Calculated properties

Calculations on tetragonal germanium(IV) oxide with rigid-ion Morse (force field) yield an elastic constant C44 of 168.9 GPa, a Poisson's ratio (Hill average) of 0.256, a longitudinal speed of sound in a polycrystal of 9.015 km/s, a transverse speed of sound in a polycrystal of 5.164 km/s and an elastic Debye temperature of 809.3 K. In experiments on it, the C44 is 161.5 GPa (rutile structure, 298 K), the Poisson's ratio is 0.26 (tetragonal, isotropic average), the longitudinal speed of sound is 8.56 km/s (rutile, 298 K), the transverse speed of sound is 4.85 km/s (rutile, polycrystal) and the Debye temperature is 870 K (tetragonal).
Calculations on Mg2CdZnO4 (P3m1) with r2SCAN yield a calculated band gap of 1.16 eV.
Calculations on rocksalt magnesium selenide with r2SCAN+rVV10 (remark: without LO-TO splitting) yield a top optical phonon of 190 cm⁻¹.
With PBEsol, we obtain for Al3BiAsSb (P3m1) a volume of 27.9 Å³ per atom.
With PBE, we obtain for NaLaZr2O6 (I-42m) (under biaxial strain of -3% in the (001) plane) (remark: doubtful) a mean electron mass of 2.03 electron masses.
Calculations on RuMo5N6 (P-3m1) with PET-OMat-S (machine-learned potential) yield a shear modulus (Hill average) of 179.2 GPa, a Young's modulus (Hill average) of 454.8 GPa, an elastic constant C11 of 473.8 GPa, an elastic constant C12 of 211.5 GPa, an elastic constant C13 of 234.9 GPa and an elastic constant C33 of 699.8 GPa.
With PBE, we obtain for Nb2AsP (Imm2) (uniaxial strain ∥ [100]: -0.5%) an energy relative to the unstrained cell of 0.272 meV/atom and a uniaxial stress, positive in tension of -1.108 GPa.
Calculations on Sc5In2N7 (I4/mmm) (under biaxial strain of -2% in the (110) plane) with r2SCAN (remark: doubtful) yield a hole mass (harmonic mean over directions) of 0.411 m_e.
Calculations on rhombohedral graphite (carbon) (R-3m) (C2/m before relaxation) with MACE-MPA-0 (machine-learned potential) (remark: doubtful: it includes the strain energy of another functional's geometry) yield an energy relative to the R-3m (form 1) structure of 0.010 meV/atom.
With PBE, we obtain for SnSi3C4 (P3m1) a volume of 11.9 Å³ per atom.
With PBEsol, we obtain for chromium orthoborate (CrBO3) (R-3c) (ISPIN = 1) a lattice constant a of 4.517 Å, a lattice constant c of 13.98 Å, a density of 4.467 g/cm³ and a mean distance to the nearest neighbour of 1.500 Å. In experiments on CrBO3 (R-3c), a = 4.573, c = 14.23 Å (diffraction).
Calculations on CoCO3 (R-3c) (+3% uniaxial strain along [0001]) with PBE yield a lattice constant a of 4.657 Å, a lattice constant c of 15.51 Å, a density of 4.068 g/cm³, a mean distance to the nearest neighbour of 1.463 Å, a shortest distance from C to its first shell of neighbours of 1.296 Å and a longest distance from C to its first shell of neighbours of 1.296 Å. As measured, unstrained CoCO3 (cobalticalcite, R-3c) has a density of 4.2159 g/cm³ (X-ray). As measured, unstrained CoCO3 (cobaltocalcite, R-3c) has a = 4.68 Å.
With PBE+SOC, we obtain for Li4SrSe2I2 (P4/mmm) (remark: doubtful: it includes the strain energy of another functional's geometry) an energy of formation of -1.36 eV per atom.
With PET-MAD-S 1.6+D3(BJ) (machine-learned potential), we obtain for PbTiN2 (P3m1) an energy of formation of -0.67 eV per atom.
With RPBE, we obtain for Na2KVF6 (Fm-3m) (remark: doubtful: it includes the strain energy of another functional's geometry) an energy of formation of -2.60 eV per atom.
Calculations on Hf3Zr (Pmm2) with PBEsol (remark: without LO-TO splitting) yield a top optical phonon of 166 cm⁻¹.
With LDA, we obtain for W2MoReTe8 (Pmm2) a volume of 24.1 Å³ per atom.
With PET-MAD-S 1.6 (machine-learned potential), we obtain for Li2La2Hf3Se10 (I4/mmm) (at 4 GPa) a volume of 22.8 Å³ per atom.
With LAK, we obtain for beta-stannous selenide (Cmcm) (under biaxial strain of +1.5% in the (010) plane) (remark: doubtful) a mean electron mass of 0.22 electron masses.
Calculations on Ga4P2AsSb (Pm) with PBE yield an energy of formation of -0.28 eV per atom.
With r2SCAN, we obtain for In4GaSc3N8 (P3m1) a calculated band gap of 1.16 eV.
With HSE06@PBE, we obtain for a sheet of GeBi2Te4 an electron affinity of 3.96 eV.
With PET-OMat-S (machine-learned potential), we obtain for MnCuB8 (C2/m) (remark: without LO-TO splitting) a top optical phonon of 890 cm⁻¹.
Calculations on SnGeSi10 (Cm) with PET-OMat-S (machine-learned potential) (remark: without LO-TO splitting) yield a top optical phonon of 491 cm⁻¹.
Calculations on WO3 (P4/nmm) with PBEsol yield a volume of 13.9 Å³ per atom. Experiment gives it a volume of 13.83 Å³/atom (diffraction).
Calculations on CaCdO2 (P4/mmm) with LDA (remark: doubtful: the k-mesh, or the interpolation on it, may be too coarse) yield a density of states within about 0.2 eV of the Fermi level of 0.095 states/eV per atom.
With LDA, we obtain for lonsdaleite elemental silicon (under biaxial strain of +1.5% in the (0001) plane) (remark: without LO-TO splitting) a top optical phonon of 508 cm⁻¹. In the lab, unstrained Si (4-layer polytype, P63/mmc) shows a highest zone-centre phonon of 516 cm⁻¹ (powder, Raman at room temperature).
Calculations on Tl2ClBr (P4/mmm) with TPSS (remark: doubtful: it includes the strain energy of another functional's geometry) yield an energy relative to the R-3m order of 5.681 meV/atom.
With r2SCAN, we obtain for PbCrO3 (Pm-3m) (remark: not the ground state) a density of states within about 0.2 eV of the Fermi level of 0.498 states/eV per atom, a spin polarisation near the Fermi level of 99.94 % and a largest spin moment on one atom of 2.194 μB. In the lab, it shows an ordered moment of 2.1 μB (cubic perovskite, for Cr).
Calculations on Fe3Al (Fm-3m) with PBEsol yield a volume of 11.5 Å³ per atom.
With r2SCAN, we obtain for V6AlIn (Pm-3) a net moment of 0.47 μB per atom.
Calculations on Cd5ZnS6 (P3m1) (+1% biaxial strain parallel to (0001), zero out-of-plane strain) with PBEsol yield a lowest optical phonon at the zone centre (negative if imaginary) of 27.50 cm⁻¹.